Computed values

Compound; Space group; System; Theory; Remark; Result; experiment
TlCdCrCl6; P312; (11-20) surface, 13.0 Å film; HSE06; -; total magnetic moment per atom 0.33 μB/atom; -
Cs2ZnF5; P4/mmm; -; r2SCAN; -; "unit cell dimension a 6.421 Å; lattice constant c 4.125 Å; theoretical density 4.160 g/cm^3; ⟨dNN⟩ 2.221 Å; ⟨dNN⟩ for F 1.937 Å"; -
PdFeCu3Ni2; P1; -; r2SCAN; -; "theoretical density 9.438 g/cm^3; ⟨dNN⟩ 2.489 Å; unit cell dimension a 4.380 Å; b 4.439 Å; lattice constant c 4.465 Å; average distance from Cu to its 12 nearest neighbors 2.557 Å"; -
Cs2P2MnSe6; P21/c; -; WC; -; maximum site-projected spin moment 4.183 μ_B; -
SrTi2O5; C2; Va(Ti)[0] (site 3 of 3), 48-atom host supercell; HSE06; doubtful: two programs disagree under PBEsol; total spin moment per cell 4 μ_B; -
Mn2IrSi; F-43m; -; r2SCAN; -; "density of electronic states g(E) within roughly 0.2 eV on either side of the Fermi level 0.924 states/eV per atom; average Fermi velocity 3.074 10⁵ m/s; spin polarization near EF -56.42 %; maximum site-projected spin moment 3.769 μ_B"; -
BaPt2Zn2(100) slab; I4/mmm; d_slab = 10.8 Å; r2SCAN; -; surface formation energy 0.95 J/m2; -
Zr2VC; P63/mmc; (11-20) surface, 4.8 Å film; r2SCAN; doubtful; calculated energy gap 0.00 eV; -
BaSrTe2; R3m; Sb(Te) (site 2 of 2), on 1 of 14 sublattice sites; r2SCAN; -; energy of substitution 2.72 eV; -
Sn2AsTe; P-3m1; Va(Sn)[0] (next to 6 As), 36-atom cell, μi = μi(pure element); r2SCAN; -; formation energy 0.63 eV; -
RbSrCl3; P4/mbm; -; r2SCAN; -; volume per atom 34.0 Å³ per atom; -
Ba3SrNi2H8; Amm2; -; r2SCAN; -; volume per atom 16.4 Å³ per atom; -
wurtz-stannite MgCu2SiS4; -; Sb(Mg), on 1 of 4 sublattice sites; HSE06; -; "calculated widest DOS gap near the Fermi level EF 1.200 eV; calculated energy of the lowest unoccupied state relative to the highest occupied state 1.200 eV; total spin moment per cell 1 μ_B; maximum site-projected spin moment 0.342 μ_B"; undoped MgCu2SiS4 (Pmn21): band gap = 3.2 eV (powder, UV/Vis/NIR diffuse reflectance)
GeSi7; Pmn21; Sn substituting for Ge, 1 in 4; AM05; doubtful: it includes the strain energy of another functional's geometry; energy of substitution 0.52 eV; -
RbAgS3; -; (001) thin film, approximately 10 Å thick, indexed in the unit cell of the ordered structure; LDA; -; valence band maximum below the vacuum level 4.77 eV; -
AsS2; -; neutral S vacancy (next to 2 As) in a sheet, 30-atom cell, S-rich; LDA; doubtful: it includes the strain energy of another functional's geometry; formation energy 1.18 eV; -
Ba2CaAlGaP4; Cm; -; TPSS; doubtful: it includes the strain energy of another functional's geometry; enthalpy of mixing ΔH_mix from the C2/m end members Ba2CaAl2P4 and Ba2CaGa2P4 0.491 meV atom⁻¹; -
RbK4CuSb2; R-3m; -; SevenNet-l3i5 (machine-learned potential); -; "elastic stiffness c11 23.05 GPa; elastic stiffness c12 8.69 GPa; elastic stiffness c13 2.45 GPa; elastic stiffness c33 22.92 GPa; elastic stiffness c44 -36.96 GPa"; -
Hf5S3Se5Te2; P3m1; -; rVV10; -; density of electronic states g(E) within roughly 0.4 eV on either side of the Fermi level 0.249 states/eV per atom; -
Na3TeF; R-3m; Se(Te), on 1 of 7 sublattice sites; r2SCAN; -; "unit cell dimension a 6.545 Å; lattice constant c 8.025 Å; average distance from the impurity site to the 12 nearest atoms 3.218 Å; ΔV_atom/V_atom -1.819 %"; -
Pb4AsSbBr2; P2/m; S(Br) (site 2 of 2), on 1 of 8 sublattice sites; r2SCAN; -; "unit cell dimension a 7.746 Å; b 4.458 Å; lattice constant c 7.835 Å; average distance from the impurity site to the 6 nearest atoms 3.064 Å; ΔV_atom/V_atom -1.875 %"; -
NbPt2(110) slab; I4/mmm; d_slab = 11.9 Å; TASK; -; electron work function 4.44 eV; -
Ca2Cu4ZnGe3; P-4m2; neutral Ge vacancy (5-fold site), 30-atom cell; r2SCAN+rVV10; -; density of electronic states g(E) within roughly 0.4 eV on either side of the Fermi level 0.388 states/eV per atom; -
Pd2Ni; C2/m; Co substituting for Pd (12-fold site), 1 in 24; MACE-MPA-0 (machine-learned potential); -; energy of substitution 0.17 eV; -